hexagonal TiNi5 in P6_3/mmc
functional: optB86b-vdW
remark: doubtful: it includes the strain energy of another functional's geometry
formation energy per atom: -0.20 eV atom⁻¹

tetragonal LiNbPt2 in P4/mmm
functional: HSE06 hybrid DFT
remark: doubtful: it includes the strain energy of another functional's geometry
formation energy per atom: -0.73 eV atom⁻¹

WMn2Zn in P4/mmm
functional: PBEsol+SOC
DOS within ~0.2 eV of E_F: 0.926 states/eV per atom
largest local magnetic moment (spin contribution): 1.093 μB
magnitude of the largest atomic orbital magnetic moment: 0.042 μB

orthorhombic In2Al2NAs3 in Pmm2, under uniaxial strain of +1% in the [001] direction
functional: mBEEF
DOS within ~0.2 eV of E_F: 0.021 states/eV per atom

orthorhombic Cd4SeSPo2 in Fmm2
functional: HSE06 hybrid DFT
V/N: 32.5 Å3/atom

Ta2Mn3Al in P4/mmm
functional: r2SCAN meta-GGA
DOS within ~0.2 eV of E_F: 0.814 states/eV per atom
spin polarisation in the vicinity of the Fermi level: 12.87 %
largest local magnetic moment (spin contribution): 2.709 μB

Ba2PbO2S2 in P21/m
functional: r2SCAN meta-GGA
average distance from the Pb site to its 2 nearest neighbors: 2.122 Å

Mo2GaC MAX phase in P6_3/mmc, under uniaxial strain of +0.75% in the [11-20] direction
functional: r2SCAN meta-GGA
unit-cell edge length c: 13.01 Å
theoretical density: 8.529 g/cm^3
mean NN distance: 2.272 Å
d_min(Ga–first shell): 2.747 Å
maximum distance from Ga to its first-shell neighbors: 3.086 Å
mean lateral strain ε_lat: -0.210 %
experiment: unstrained Mo2GaC (Cr2AlC type, P63/mmc): c = 13.18 Å; unstrained Mo2GaC (P63/mmc): density = 8.79 g/cm³ (theoretical density from lattice parameters)

orthorhombic Mn2STe in Pmc2_1
functional: PBEsol+DMFT
largest local d moment surviving at long times in the paramagnet: 4.349 μB
max. instantaneous d moment: 4.403 μB

Sc2Au in I4/mmm
functional: MS1
V/N: 21.8 Å3/atom

MnFe2Cd in P4/mmm
functional: DFT (PBEsol)
V/N: 13.7 Å3/atom

rhombohedral TiAlO3 in R-3, (0001) in-plane biaxial strain of +1%
functional: DFT (PBEsol)
V/N: 9.6 Å3/atom

triclinic C8H9N3O2Se2 in P-1
functional: r2SCAN+D3(BJ)
V/N: 10.6 Å3/atom

W4CoP in P4/mcc
functional: r2SCAN meta-GGA
formation energy per atom: -0.06 eV atom⁻¹

trigonal RbCrVCl6 in P-31c
functional: PBEsol+DMFT
largest local d moment surviving at long times in the paramagnet: 3.005 μB
max. instantaneous d moment: 3.125 μB

orthorhombic InGa3PSb3 in Amm2
functional: r2SCAN meta-GGA
theoretical min. direct gap: 0.279 eV

orthorhombic InB3AsSb3 in Amm2
functional: TM
V/N: 20.3 Å3/atom

Pd5Hg in C2/m
functional: DFT (PBEsol)
lowest Γ-point phonon frequency excluding acoustic modes (imaginary reported as negative): 88.81 cm⁻¹

cinnabar (HgS) in P3221
functional: DFT-LDA
remark: doubtful
electron effective mass: 0.61 m_e
experiment: HgS (β, F-43m): electron mass = 0.028 m_e

monoclinic Ru7Al3 in C2/m, using the Ru7Ga3 cell parameters
functional: r2SCAN+SOC
DOS within ~0.2 eV of E_F: 0.716 states/eV per atom

4H-elemental silicon
functional: PET-OMat-S (machine-learned potential)
V/N: 20.4 Å3/atom
experiment: Si (Fd-3m): volume = 20.02 Å³/atom (298 K, diffraction)

trigonal CsGeBiI6 in P-31c
functional: HSE06 hybrid DFT
formation energy per atom: -0.80 eV atom⁻¹

monoclinic La4SiO8 in C2/m
functional: HSE06 hybrid DFT
theoretical min. direct gap: 4.260 eV

cubic Cs2NaYbCl6 in Fm-3m
functional: HSE06 hybrid DFT
remark: doubtful
hole eff. mass (directional harmonic avg.): 1.890 m_e